DFT results

AM05 gives scandium indium carbide (Sc4In2C) (#139) (keeping the Sc4In2O lattice) an electronic DOS in a window of about ±0.2 eV centered on the Fermi energy of 1.097 states/eV per atom. PET-OMat-S (machine-learned potential) gives Heusler AlCu2Ti (-1.5% axial strain in the [110] direction) a strain energy per atom of 1.381 meV atom⁻¹ and a uniaxial stress (+ tensile, − compressive) of -2.107 GPa. MACE-MPA-0 (machine-learned potential) gives CoNiCuAl3 (Amm2) (remark: without LO-TO splitting) a top zone-centre optical mode of 360 cm^-1. GFN1-xTB (tight binding) gives In4P2AsSb (#156) (remark: without LO-TO splitting) a top zone-centre optical mode of 331 cm^-1. HSEsol predicts that the Mg-Y-Zn-Al compound Mg3Y3Zn2Al (#189) (remark: without LO-TO splitting) has a top zone-centre optical mode of 313 cm^-1. PET-MAD-S 1.6+D3(BJ) (machine-learned potential) predicts that indium gallium aluminum phosphide (In3GaAl2P6) (#156) has a formation energy per atom of -0.47 eV/atom. PBEsol gives theta-Al2O3 (C2/m) a cell volume per atom of 9.4 Å³/atom. Experiment gives it a volume of 9.37 Å³/atom (diffraction). PET-OMAD-S+D3(BJ) (machine-learned potential) gives ScLuTe2BrCl (#25) (ε_biax = +3% in the (001) plane) a cell volume per atom of 29.8 Å³/atom. PBEsol predicts that francium platinum fluoride (FrPtF6) (#166) (ε_biax = +2% in the (0001) plane) (remark: without LO-TO splitting) has a top zone-centre optical mode of 622 cm^-1. PBEsol predicts that Al4GaN2As3 (#119) (keeping the GaAl4N2P3 lattice) has a theoretical band gap Eg of 0.00 eV. PBEsol gives Ba2CaTe3 (P-3m1) a harmonic average of the effective mass of holes over crystal directions of 0.362 m_0, a GH of 19.28 GPa, a Young's modulus (Voigt–Reuss–Hill average) of 48.77 GPa, a C11 of 57.77 GPa and a C12 of 19.02 GPa. r2SCAN gives Ti2NP (#160) a c-axis resistivity scaling figure of merit (ρ0λ) of 66.58 10⁻¹⁶ Ω m². PBEsol gives B5N2P2Sb (#160) a theoretical band gap Eg of 0.00 eV. r2SCAN predicts that lanthanum platinum nickel silicide (LaPtNiSi) (#160) has a formation energy per atom of -0.90 eV/atom. r2SCAN gives Sc2HfMn (P4/mmm) (remark: doubtful: it relaxed to a cell whose proportions differ from the given one's by over 8%) a magnetization M of 0.92 μB per atom. PBEsol gives the Y-Pd compound YPd (#63) (-2.4% axial strain in the [010] direction) a min. optical phonon freq. at Γ (imag. as negative) of 94.67 cm^-1. LDA predicts that Ca2PtAu3 (R-3m) has an electronic DOS in a window of about ±0.2 eV centered on the Fermi energy of 0.448 states/eV per atom. MACE-MPA-0+D3(BJ) (machine-learned potential) gives Hg6Se5S (C2) a formation energy per atom of -0.20 eV/atom. PBEsol predicts that the Fe-Ir-Cd compound FeIr2Cd3 (#123) (keeping the FeIr2Al3 lattice) (remark: without LO-TO splitting) has a top zone-centre optical mode of 338 cm^-1. GLLB-SC gives Li2GeMoN4 (#82) (ε_biax = +1% in the (001) plane) a theoretical minimum direct energy gap of 3.073 eV. WC predicts that W3RuCN3 (#187) (keeping the NbW3CN3 lattice) has an electronic DOS in a window of about ±0.2 eV centered on the Fermi energy of 0.613 states/eV per atom. DSH gives layered perovskite distrontium titanate (ε_biax = +1% in the (110) plane) a theoretical band gap Eg of 4.68 eV. Experimentally, unstrained Sr2TiO4 (Ruddlesden-Popper n=1 layered perovskite, tetragonal, I4/mmm) has a band gap of 3.33 eV (powder, UV-Vis diffuse reflectance). HSE06 predicts that the Ba-Ir-Cu compound Ba2IrCu (#160) (at a pressure of 2 GPa) (remark: without LO-TO splitting) has a top zone-centre optical mode of 195 cm^-1. rev-vdW-DF2 predicts that PtV3S3Se5 (#156) has a magnetization M of 0.23 μB per atom.